1. cubic Laves phase V2Zr: vdW-DF-cx net magnetic moment μ 0.00 μB per atom
2. EuAuSb in P63/mmc: r2SCAN+D3 net magnetic moment μ 2.33 μB per atom [lab value: saturation moment per atom 2.273 μB (single crystal, in a saturating field, in the basal plane, Isothermal magnetization at 2 K)]
3. Ti2Na2As2O in I4/mmm: vdW-DF-cx net magnetic moment μ 0.03 μB per atom
4. MnBiO3 in C2/c: rVV10 net magnetic moment μ 0.80 μB per atom [lab value: saturation moment per atom 0.72 μB (monoclinic distorted perovskite, ceramic, 5 K, magnetometry)]
5. ilmenite FeTiO3 in R-3: MS2 net magnetic moment μ 0.00 μB per atom
6. Sr in Fm-3m: r2SCAN net magnetic moment μ 0.20 μB per atom
7. C15 Cr2Nb in Fd-3m: vdW-DF3-opt2 net magnetic moment μ 0.00 μB per atom
8. Heusler Pd2TiSn in Fm-3m: HSEsol net magnetic moment μ 0.00 μB per atom
9. Mn2Sc Laves phase: PBEsol (remark: in its own antiferromagnetic order) net magnetic moment μ 0.00 μB per atom
10. rock-salt EuSe in Fm-3m: r2SCAN net magnetic moment μ 3.50 μB per atom [lab value: saturation moment per atom 3.35 μB (powder, saturation magnetization extrapolated to 0 K)]
11. monoclinic WO2 in P21/c: PBE+D3 net magnetic moment μ 0.00 μB per atom
12. EuO in Fm-3m: r2SCANh net magnetic moment μ 3.50 μB per atom [lab value: saturation moment per atom 3.4 μB (NaCl type, 0 K)]
13. InGdBa2Te5 in Cmc21: LDA (remark: in its own antiferromagnetic order) net magnetic moment μ 0.00 μB per atom
14. AlB2-type UB2: vdW-DF-cx net magnetic moment μ 0.00 μB per atom
15. Pb3Y5 in P63/mcm: revPBE+D3 net magnetic moment μ 0.00 μB per atom
16. cubic V4GaS8: vdW-DF-cx net magnetic moment μ 0.05 μB per atom [lab value: saturation moment per atom 0.062 μB]